Simulation summary

Q: What does r²SCAN+D3(BJ) give for 1T-HfSe2 (No. 164) (biaxially strained by +0.75% in the (0001) plane)?
A: The lattice constant a is 3.772 Å, the lattice constant c is 6.178 Å, the density is 7.339 g/cm³, the mean distance to the nearest neighbour is 2.668 Å, the shortest distance from Hf to its first shell of neighbours is 2.668 Å and the longest distance from Hf to its first shell of neighbours is 2.668 Å.
In experiments on unstrained HfSe2 (C6, P-3m1), a = 3.733, c = 6.146 Å. In experiments on unstrained HfSe2 (P-3m1), the density is 7.46 g/cm³.

Q: What does DFT (r2SCAN) give for α-Sr2VO4 (No. 139)?
A: The lattice constant a is 3.794 Å, the lattice constant c is 12.70 Å, the density is 5.270 g/cm³, the mean distance to the nearest neighbour is 2.096 Å, the shortest distance from Sr to its first shell of neighbours is 2.490 Å and the longest distance from Sr to its first shell of neighbours is 2.686 Å.
As measured, Sr2VO4 (I4/mmm) has a = 3.835, c = 12.565 Å (tetragonal K2NiF4-type, ceramic, powder diffraction).

Task: estimate the DFT (r2SCAN) result for ZrNi2Si2 (No. 139) (P = 10 GPa).
Answer: lattice constant a 3.682 Å, lattice constant c 9.526 Å, density 6.811 g/cm³, mean distance to the nearest neighbour 2.345 Å and mean distance from the Zr site to its 16 nearest neighbours 2.926 Å
When ZrNi2Si2 (I4/mmm) at ambient pressure is measured, a = 3.75, c = 9.68 Å (diffraction).

Q: What does DFT-PBEsol give for 1T-PdSe2 (P = 10 GPa)?
A: The lattice constant a is 3.664 Å, the lattice constant c is 4.481 Å, the density is 8.426 g/cm³, the mean distance to the nearest neighbour is 2.475 Å, the shortest distance from Pd to its first shell of neighbours is 2.475 Å and the longest distance from Pd to its first shell of neighbours is 2.475 Å.
In the lab, PdSe2 (distorted pyrite-type orthorhombic, Pbca) at ambient pressure shows a density of 6.77 g/cm³.

Q: What does hybrid DFT (HSE06) give for PbCl2 (No. 11)?
A: The lattice constant a is 5.566 Å, the lattice constant b is 4.560 Å, the lattice constant c is 7.573 Å, the density is 5.068 g/cm³, the mean distance to the nearest neighbour is 2.890 Å and the β of the conventional cell is 108.5 °.
Experiment gives PbCl2 (cotunnite, Pnma) a density of 5.8 g/cm³ (298 K).

Task: estimate the DFT (r2SCAN) result for Ta2NbW5 (No. 25).
Answer: lattice constant a 5.129 Å, lattice constant b 5.142 Å, lattice constant c 5.122 Å, density 16.89 g/cm³ and mean distance to the nearest neighbour 2.628 Å

Task: estimate the DFT (r2SCAN) result for ordered In0.2Al0.8P0.6As0.4 (No. 119).
Answer: lattice constant a 3.985 Å, lattice constant c 28.24 Å, density 3.448 g/cm³ and mean distance to the nearest neighbour 2.424 Å

Q: What does DFT (r2SCAN) give for ordered Hg0.375Zn0.625S0.625Se0.375 (No. 156)?
A: The lattice constant a is 3.989 Å, the lattice constant c is 26.69 Å, the density is 5.985 g/cm³, the mean distance to the nearest neighbour is 2.415 Å, the shortest distance from Se to its first shell of neighbours is 2.436 Å and the longest distance from Se to its first shell of neighbours is 2.625 Å.

Task: estimate the DFT (r2SCAN) result for AuIn2 (Fm-3m) (-0.8% uniaxial strain along [111]).
Answer: lattice constant a 6.572 Å, density 9.984 g/cm³, mean distance to the nearest neighbour 2.837 Å, shortest distance from Au to its first shell of neighbours 2.837 Å, longest distance from Au to its first shell of neighbours 2.849 Å and mean transverse strain 0.319 %
As measured, unstrained AuIn2 (Fm-3m) has a density of 10.3 g/cm³. As measured, unstrained AuIn2 (fluorite type, Fm-3m) has a = 6.515 Å.

Task: estimate the DFT (r2SCAN) result for Ga2NAs (No. 156).
Answer: lattice constant a 3.598 Å, lattice constant c 11.89 Å, density 5.692 g/cm³ and mean distance to the nearest neighbour 2.112 Å

Task: estimate the DFT (r2SCAN) result for fluorite-type AuAl2.
Answer: lattice constant a 6.010 Å, density 7.676 g/cm³, mean distance to the nearest neighbour 2.603 Å, shortest distance from Al to its first shell of neighbours 2.603 Å and longest distance from Al to its first shell of neighbours 2.603 Å
Measurements on it find a = 6 Å (fluorite, 298 K) and a density of 7.71 g/cm³ (fcc, X-ray density from lattice constant).

Task: estimate the hybrid DFT (HSE06) result for ordered In0.2Ga0.6Al0.2N (No. 160).
Answer: lattice constant a 3.226 Å, lattice constant c 39.80 Å, density 5.847 g/cm³, mean distance to the nearest neighbour 1.943 Å, shortest distance from Ga to its first shell of neighbours 1.919 Å and longest distance from Ga to its first shell of neighbours 1.972 Å